formula  space group  functional  remark  result  measured
Pt<sub>2</sub>Pd<sub>6</sub>Zr  P4<sub>2</sub>/mnm  r2SCAN  -  maximum ρλ over the transport axes 12.7 ×10⁻¹⁶ Ω m²  -
MgGa2O4  Cm  r2SCAN  -  energy above the convex hull 17 meV/atom; cohesive energy E<sub>c</sub> 5.05 eV atom⁻¹; mass density 5.31 g/cm³  MgGa2O4 (spinel, Fd-3m): density 5.298 g/cm³ (X-ray density)
YbSnP<sub>2</sub>O<sub>8</sub>  C2/c  HSE06  -  calculated bandgap 0.8 eV  -
Au<sub>6</sub>YCa  C2/m  r2SCAN  -  interband ε<sub>2</sub> at 0.5 eV 80; interband ε<sub>2</sub> at 0.75 eV 48; interband ε<sub>2</sub> at 1 eV 35; interband ε<sub>2</sub> at 1.25 eV 25; interband ε<sub>2</sub> at 1.5 eV 20; interband ε<sub>2</sub> at 2 eV 6.6  -
Al<sub>2</sub>Ga<sub>6</sub>Ca  Immm  r2SCAN  -  orbital-resolved DOS at E<sub>F</sub> for Ca 3d (eV⁻¹ per Ca atom) 0.22; orbital-resolved DOS at E<sub>F</sub> for Ga 4s (eV⁻¹ per Ga atom) 0.063; orbital-resolved DOS at E<sub>F</sub> for Ga 4p (eV⁻¹ per Ga atom) 0.22; orbital-resolved DOS at E<sub>F</sub> for Al 3p (eV⁻¹ per Al atom) 0.12  -
Ca2CoF6  P21/c  r2SCAN+U  -  electron density-of-states effective mass 21 m0; N<sub>c</sub> at 300 K 2.4e+21 cm^-3; energy distance to the next-lowest conduction band with the same spin orientation 0.00 eV; ΔE from CBM to opposite-spin CBM 1.19 eV; hole density-of-states effective mass 16 m0; effective density of states in the valence band at 300 K 1.6e+21 cm^-3  -
Cu3Mg2SbO6  R-3c  r2SCAN  -  copper 3d occupation number per atom 9.6; DOS-weighted average of E − E<sub>VBM</sub> over occupied Cu 3d states -1.43 eV; antimony 5s occupation number per atom 0.7; DOS-weighted average of E − E<sub>VBM</sub> over occupied Sb 5s states -9.89 eV; antimony 5p occupation number per atom 1.1; DOS-weighted average of E − E<sub>VBM</sub> over occupied Sb 5p states -6.73 eV  -
Ir<sub>5</sub>Sc<sub>2</sub>SiB<sub>2</sub>  P4/mbm  r2SCAN  -  volume 13 Å³ per atom  volume 13.06 Å³/atom (diffraction)
InSeBr (indium selenobromide)  C2/m  r2SCAN+rVV10 shifted to the HSE06 gap  -  long-wavelength limit of the optical refractive index n<sub>∞</sub> 2.27; electronic contribution to the dielectric constant 5.17; real refractive index (589 nm) 2.43; long-wavelength birefringence 0.039; birefringence value (Δn) at λ = 589 nm 0.051; energy at which direct absorption first reaches 1 per micrometre 2.38 eV  -
BaPb2BrF5  P4/nmm  r2SCAN shifted to the HSE06 gap  -  refractive index for 589 nm light polarised normal to the c axis 1.95; refractive index along the c axis at 589 nm 1.91  -
Pd<sub>6</sub>Sr<sub>2</sub>Ge  C2/m  r2SCAN  metallic, and in good metals electrons carry most of the heat  ratio of bulk to shear moduli (K/G) 2.91; longitudinal elastic wave velocity (v<sub>l</sub>) 4.15 km/s; transverse acoustic velocity 2.02 km/s; average elastic wave velocity v<sub>m</sub> 2.27 km/s; Debye temperature (Θ<sub>D</sub>) 252 K; minimum lattice contribution to the thermal conductivity 0.64 W/(m K)  -
Ag(O2)2F  C2/m  r2SCAN+rVV10  -  single-crystal elastic constant C46 1.2 GPa  -